First-principles data

Q: What does PET-OMat-S (machine-learned potential) give for AlSb (uniaxial strain ε = -3% along [111])?
A: The mean lattice thermal conductivity at 300 K is 35.20 W/(m K), the lattice thermal conductivity across the c axis at 300 K is 35.54 W/(m K), the lattice thermal conductivity along the c axis at 300 K is 34.50 W/(m K) and the mean lattice thermal conductivity at 300 K with a single isotope of each element is 35.88 W/(m K).
As measured, AlSb (F-43m) has a thermal conductivity of 60 W/(m K) (298 K, undoped). As measured, unstrained AlSb (F-43m) has a thermal conductivity of 56 W/(m K) (300 K) and a thermal conductivity of 57 W/(m K) (300 K, lattice part).

Task: estimate the r2SCAN result for BaMgBiF in P4/nmm (+2% biaxial strain in the (001) plane) (remark: without LO-TO splitting).
Answer: highest zone-center phonon 263 cm⁻¹

Q: What does HISS give for Na$_{2}$MoO$_{2}$Te$_{2}$ in C2/c?
A: The calculated band gap is 1.95 eV.

Task: estimate the r2SCAN result for CaTiO$_{3}$ in R3c.
Answer: density 3.982 g/cm³, mean distance to the nearest neighbour 1.970 Å, lattice constant a 5.422 Å, lattice constant c 13.36 Å and mean distance from the Ca site to its 6 nearest neighbours 2.429 Å
In the lab, CaTiO3 (perovskite, Pnma) shows a density of 4 g/cm³ (approximate).

Q: What does r2SCAN give for VNb2 in I4/mmm?
A: The volume is 16.5 Å³ per atom.

Task: estimate the r2SCAN+D3(BJ) result for ordered HgS$_{0.4}$Se$_{0.4}$Te$_{0.2}$ in R3m.
Answer: formation energy -0.21 eV per atom

Task: estimate the PBEsol result for ZrTiPt2Si2 in P-4m2 (remark: doubtful).
Answer: static dielectric constant 21.9

Q: What does r2SCAN give for SrGa$_{2}$Se$_{4}$ in I422?
A: The electron effective mass is 0.34 electron masses.

Task: estimate the PBEsol result for LiYPtSi in F$\bar{4}$3m.
Answer: calculated band gap 1.06 eV

Task: estimate the HSE06 result for LiFeSn2O6 in R3 (remark: not the ground state).
Answer: volume 11.1 Å³ per atom

Task: estimate the PBEsol+DMFT result for PdTe5 in P2/m.
Answer: largest lasting moment of a d shell in the paramagnet 0.028 μB, largest instantaneous moment of a d shell 0.807 μB and mass enhancement of the quasiparticles 1.010

Task: estimate the r2SCAN result for CaSb$_{2}$HfO$_{6}$ in R3 (remark: doubtful).
Answer: static dielectric constant 8.5

Task: estimate the r2SCAN-L result for Lu$_{2}$Ni$_{2}$Al in Immm.
Answer: density of states within about 0.2 eV of the Fermi level 0.622 states/eV per atom

Q: What does r2SCAN give for ordered BaLaAgSe$_{0.5}$S$_{2.5}$ in Cm?
A: The electron effective mass is 0.50 electron masses.

Task: estimate the HSE06+D3 result for ordered In$_{1.5}$Al$_{0.5}$S$_{3}$ in Cm (under an applied pressure of 6 GPa) (remark: doubtful: two programs disagree under rVV10).
Answer: calculated band gap 1.04 eV

Task: estimate the r2SCAN result for rutile SnO$_{2}$ in P4$_{2}$/mnm (biaxially strained by +1% in the (100) plane).
Answer: volume 12.2 Å³ per atom
Experiment gives unstrained SnO2 (P42/mnm) a volume of 11.91 Å³/atom (diffraction).

Q: What does r2SCAN give for HfZrCTe in P$\bar{6}$m2?
A: The phonon-limited resistivity at 300 K is 17.4 μΩ cm.

Q: What does r2SCAN give for YZrB$_{4}$ in P6/mmm?
A: The formation energy is -0.86 eV per atom.

Q: What does PBEsol give for VAu3 in I4/mmm (remark: not the ground state)?
A: The bulk modulus is 167 GPa.

Task: estimate the PET-OMAD-S (machine-learned potential) result for CaAl2La in Fm-3m.
Answer: bulk modulus 47 GPa

Q: What does MACE-MPA-0 (machine-learned potential) give for ordered ReSTe$_{0.25}$Se$_{0.75}$ in R3m?
A: The shear modulus (Hill average) is 47.96 GPa, the Young's modulus (Hill average) is 123.8 GPa, the highest zone-centre vibration of the computed cell is 447.8 cm⁻¹, the energy of mixing from ReSTe and ReSSe in the F-43m structure is 1.69 meV/atom, the Poisson's ratio (Hill average) is 0.290 and the longitudinal speed of sound in a polycrystal is 4.353 km/s.

Q: What does r2SCAN+D3(BJ) give for NbS2F2 in P-1 (remark: doubtful)?
A: The hole mass (harmonic mean over directions) is 3.696 m_e.

Q: What does r2SCAN give for Sr$_{2}$AlO$_{3}$H in I4mm (biaxially strained by +3% in the (110) plane, cell otherwise fixed)?
A: The lowest optical phonon at the zone centre (negative if imaginary) is 112.3 cm⁻¹, the mean electronic relative permittivity is 3.489 and the long-wavelength refractive index (mean over directions) is 1.868.

Task: estimate the HSE06 result for chalcopyrite CuGaS$_{2}$ (biaxially strained by +1.5% in the (001) plane, cell otherwise fixed).
Answer: calculated band gap 2.02 eV
When unstrained CuGaS2 (chalcopyrite, I-42d) is measured, the band gap is 2.43 eV (300 K).